First-principles data

According to DFT-HSE06, AuAlS2 [P-3m1] has a theoretical minimum vertical band gap of 2.191 eV.
According to PBE0@PBE, cubic perovskite LaAlO$_{3}$ has a theoretical minimum vertical band gap of 6.011 eV. In the lab, LaAlO3 (R-3c) shows a band gap of 5.6 eV (single crystal, optical measurement).
According to PBE0, ordered GaTe$_{0.5}$Se$_{0.5}$ [P$\bar{3}$m1, trigonal] (-0.75% uniaxial strain parallel to [1$\bar{1}$00]) has a theoretical minimum vertical band gap of 1.871 eV. In experiments on GaTe0.5Se0.5 (alloy, monoclinic, C2/m), the band gap is 1.8 eV (nanostructure, photoluminescence).
At the DFT-PBEsol level, Ca$_{2}$Zn$_{2}$S$_{3}$Se [P3m1, trigonal] shows a theoretical minimum vertical band gap of 1.475 eV.